{"compound": "In2Ga2AlN5", "space_group": "I-4m2", "method": "r2SCAN meta-GGA", "lattice parameter a [angstrom]": 3.287, "lattice parameter c [angstrom]": 23.53}
{"compound": "HfTi3Zn8", "space_group": "P3m1", "system": "neutral missing Ti atom (next to 4 Ti and 12 Zn), relative to the pure elements, supercell of 36 atoms", "method": "SevenNet-0 (machine-learned potential)", "defect formation enthalpy ΔH_f [eV]": 1.41}
{"compound": "TaNb4Ge3", "space_group": "C2/c", "system": "neutral Nb antisite on the Ge site (next to 8 Nb and 2 Ta), simulation box of 32 atoms", "method": "r2SCAN meta-GGA", "average outward breathing displacement of the defect's nearest neighbours [angstrom]": 0.040, "displacement d_max of the most displaced host atom [angstrom]": 0.142}
{"compound": "BaOsF6", "space_group": "R-3", "system": "(11-20) surface plane, d_slab = 11.2 Å", "method": "AM05", "net magnetization [μB/atom]": 0.25}
{"compound": "CuAg3Au4O8", "space_group": "Pm", "method": "DFT-LDA", "calculated E_g [eV]": 0.00}
{"compound": "La4Ni3Sb8", "space_group": "P-4m2", "system": "neutral Sb vacancy (site 3 of 4), 30-atom cell, from the pure elements", "method": "SevenNet-l3i5 (machine-learned potential)", "defect formation enthalpy ΔH_f [eV]": 1.96}
{"compound": "Mo3ReS6Te2", "space_group": "Pmm2", "method": "rVV10", "B_0 [GPa]": 48}
{"compound": "La2AgAs2S", "space_group": "C2/m", "method": "BEEF-vdW", "directionally averaged hole effective mass (harmonic mean) [m₀]": 0.520}
{"compound": "VTaGe", "space_group": "P-62m", "method": "rSCAN", "remark": "doubtful: it includes the strain energy of another functional's geometry", "ΔE_f [eV per atom]": -0.43}
{"compound": "K2H2SeS", "space_group": "P1", "method": "DFT (PBEsol)", "cell volume per atom [Å3/atom]": 32.6}
{"compound": "La2Sc2Bi2P", "space_group": "I4/mmm", "system": "substitutional Sb impurity at the Bi site, substitution level 1/10", "method": "DFT (PBEsol)", "ΔE_sub [eV]": -0.35}
{"compound": "ZrCu2Si2", "space_group": "I4/mmm", "system": "(100) surface plane, d_slab = 9.3 Å", "method": "DFT (PBEsol)", "near-Fermi-level density of states (DOS, window half-width ≈ 0.2 eV) [states/eV per atom]": 0.483}
{"compound": "rock-salt gallium monotelluride", "system": "substitutional Zn impurity at the Ga site, substitution level 1/27", "method": "HSE06 hybrid DFT", "remark": "doubtful", "ΔE_sub [eV]": -0.37}
{"compound": "SrMgTiPt2", "space_group": "I-4m2", "system": "Cd substituting for Mg, 1 in 5", "method": "optB88-vdW", "near-Fermi-level density of states (DOS, window half-width ≈ 0.4 eV) [states/eV per atom]": 0.918}
{"compound": "TiSn3S4Te4", "space_group": "C2", "system": "substitutional vanadium impurity at the Sn site (next to 2 S and 4 Te), substitution level 1/6", "method": "DFT (PBEsol)", "ΔE_sub [eV]": -1.10}
{"compound": "Sr5CaAs4P2", "space_group": "Amm2", "method": "MACE-MPA-0 (machine-learned potential)", "ΔE_f [eV per atom]": -1.08}
{"compound": "Nb2Mo3", "space_group": "R-3m", "system": "neutral missing Nb atom, simulation box of 35 atoms", "method": "r2SCAN meta-GGA", "average outward breathing displacement of the defect's nearest neighbours [angstrom]": -0.024, "displacement d_max of the most displaced host atom [angstrom]": 0.115}
{"compound": "La2Rh2Ga", "space_group": "Cmce", "system": "(110) surface plane, d_slab = 10.1 Å", "method": "r2SCAN+SOC", "calculated E_g [eV]": 0.00}
{"compound": "GaAl5PAs5", "space_group": "Pmm2", "system": "Sb substituting for P, 1 in 4", "method": "GW (G0W0 from PBEsol)", "calculated maximum bandgap in the neighbourhood of the Fermi energy [eV]": 1.584, "calculated occupied-unoccupied gap [eV]": 1.584}
{"compound": "Pt4Au5", "space_group": "I4/mmm", "system": "(110) surface plane, d_slab = 18.1 Å", "method": "r2SCAN meta-GGA", "workfunction [eV]": 5.65}
{"compound": "iron monoboride (FeB)", "space_group": "Pnma", "experiment": "ordered moment 1.1 μB (for Fe, 4 K, magnetisation)", "method": "OFR2", "near-Fermi-level density of states (DOS, window half-width ≈ 0.4 eV) [states/eV per atom]": 0.733, "spin polarisation of the electronic states near the Fermi level [%]": -60.99, "largest on-site spin moment [Bohr magnetons]": 1.234}
{"compound": "SnGe2SiSe8", "space_group": "P2", "method": "HSE06 hybrid DFT", "mean nearest-neighbour (NN) distance of selenium for a coordination number of 2 [angstrom]": 2.392}
{"compound": "LaAl3Ge2", "space_group": "P6_3/mmc", "system": "neutral Al antisite on the La site, simulation box of 48 atoms", "method": "r2SCAN meta-GGA", "near-Fermi-level density of states (DOS, window half-width ≈ 0.4 eV) [states/eV per atom]": 0.391}
{"compound": "ScSnTe", "space_group": "P4/nmm", "system": "In substituting for Sc, 1 in 8", "method": "r2SCAN+SOC", "ΔE_sub [eV]": 3.15}